Simulation summary

Calculations on Ge2Bi3SbTe8 (Pm) with rev-vdW-DF2 yield a computed minimum direct band gap of 0.437 eV. Calculations on the (001) surface of LiInO2 (I41/amd) (4.8 Å film) with HSE06@PBE yield a computed minimum direct band gap of 2.492 eV. Calculations on the (11-20) ordered In0.5Ga0.5P0.5As0.5 surface (R3m, rhombohedral) (thickness t = 4.1 Å) with DFT (PBEsol) yield a computed minimum direct band gap of 1.837 eV. With HSE06@PBE, we obtain for the (10-10) Mg6 S3 Se1 Te2 surface (P31m, trigonal) (thickness t = 12.8 Å) a computed minimum direct band gap of 3.333 eV. When bulk CdZnSe2 (alloy, F-43m) is measured, the band gap is 2.1 eV (experimental value quoted from Adachi's 2009 compilation). With HSE06@PBE, we obtain for the (11-20) surface of CdZnSe2 (R3m) (6.2 Å film) a computed minimum direct band gap of 2.503 eV. As measured, bulk Mg1 P2 Si1 (chalcopyrite, I-42d) has a band gap of 2.03 eV. With HSE06@PBE, we obtain for the (010) Mg1 P2 Si1 surface (Pna2_1, orthorhombic) (thickness t = 4.0 Å) a computed minimum direct band gap of 2.448 eV. Calculations on the (001) wolframite-type ZnWO4 surface (thickness t = 5.0 Å) with DFT (PBE) yield a computed minimum direct band gap of 3.883 eV. With DFT (r2SCAN), we obtain for the (010) surface of In3PAsSb (Imm2) (6.5 Å film) a computed minimum direct band gap of 0.924 eV. With PBEsol+D3(BJ), we obtain for the (11-20) As1 F6 Rb1 surface (R-3, rhombohedral) (thickness t = 3.8 Å) a computed minimum direct band gap of 5.833 eV. With HSE06@PBE, we obtain for the (010) ordered LiTa0.5Nb0.5O3 surface (Amm2, orthorhombic) (thickness t = 9.8 Å) a computed minimum direct band gap of 5.102 eV. Experimentally, Te (P3221) has a band gap of 0.33 eV (0 K). With hybrid DFT (HSE06), we obtain for Te-I a computed minimum direct band gap of 0.629 eV. Calculations on Cd1 Mg2 O3 (Immm, orthorhombic) with DFT (PBE) yield a computed minimum direct band gap of 2.548 eV. In experiments on BN (hexagonal layered, P63/mmc), the smallest direct gap is 6.36 eV (film, 300 K, photocurrent excitation spectroscopy). With HSE06@PBE, we obtain for the (11-20) w-BN surface (P6_3mc, hexagonal) (thickness t = 6.4 Å) a computed minimum direct band gap of 5.516 eV. With PBE+D3(BJ), we obtain for a sheet of BiSbTe3 (R3m) (2 layers) a computed minimum direct band gap of 0.495 eV. With hybrid DFT (HSE06), we obtain for the (11-20) Al1 Ga1 N1 P1 surface (P3m1, trigonal) (thickness t = 3.5 Å) a computed minimum direct band gap of 3.545 eV. Measurements on GaAs (F-43m) find a band gap of 1.4 eV (300 K). Calculations on zinc-blende GaAs (F-43m) with hybrid DFT (HSE06) yield a computed minimum direct band gap of 1.288 eV. Calculations on the (010) Al1 B1 N2 surface (Cm, monoclinic) (thickness t = 8.1 Å) with HSE06@PBE yield a computed minimum direct band gap of 3.311 eV. Calculations on the (001) γ-LiAlO2 surface (thickness t = 4.7 Å) with HSE06@PBE yield a computed minimum direct band gap of 5.096 eV. Measurements on CdTe (P63mc) find a band gap of 1.47 eV (film, UV-Vis absorption). With HSE06@PBE, we obtain for the (11-20) hexagonal CdTe surface (thickness t = 7.0 Å) a computed minimum direct band gap of 2.411 eV. When bulk ZrNCl (R-3m) is measured, the smallest direct gap is 3.4 eV (at an unstated temperature, by optical absorption). Calculations on a sheet of ZrNCl (R-3m) (1 layer) with optB88-vdW yield a computed minimum direct band gap of 2.152 eV. With HSE06@PBE, we obtain for the (11-20) S1 Se2 Zn3 surface (P3m1, trigonal) (thickness t = 4.0 Å) a computed minimum direct band gap of 3.551 eV. Calculations on the (11-20) Cl6 Na3 Y1 surface (R-3, rhombohedral) (thickness t = 7.0 Å) with DFT (PBEsol) yield a computed minimum direct band gap of 4.697 eV. Calculations on the (010) S2 Se1 Zn3 surface (Imm2, orthorhombic) (thickness t = 11.6 Å) with HSE06@PBE yield a computed minimum direct band gap of 3.039 eV. With HSE06@PBE, we obtain for the (100) As2 Ga3 Sb1 surface (C2, monoclinic) (thickness t = 6.2 Å) a computed minimum direct band gap of 0.649 eV. With hybrid DFT (HSE06), we obtain for the (10-10) Pb1 S2 Sn1 surface (R-3m, rhombohedral) (thickness t = 7.3 Å) a computed minimum direct band gap of 1.425 eV. Calculations on the (100) Ag1 Au1 S1 surface (Cmcm, orthorhombic) (thickness t = 8.9 Å) with HSE06@PBE yield a computed minimum direct band gap of 1.829 eV. Calculations on ordered Na0.5Li0.5GaTe2 (I-4, tetragonal) with HSE06@PBE yield a computed minimum direct band gap of 2.376 eV. Calculations on TlBiTe2 (R-3m) with HSE06@PBE yield a computed minimum direct band gap of 0.485 eV. With PW91, we obtain for a sheet of AsSbSeTe2 (R3m) (1 layer) a computed minimum direct band gap of 0.880 eV. With DFT (PBE), we obtain for MoSeTe (P63mc) a computed minimum direct band gap of 1.219 eV. Calculations on a two-dimensional crystal of Bi1 S3 Sb1 (P2_1/m, monoclinic) (1 ML) with HSE06@PBE yield a computed minimum direct band gap of 1.790 eV. With DFT-LDA, we obtain for the (11-20) Al1 As3 Ga2 surface (P3m1, trigonal) (thickness t = 6.0 Å) a computed minimum direct band gap of 0.582 eV.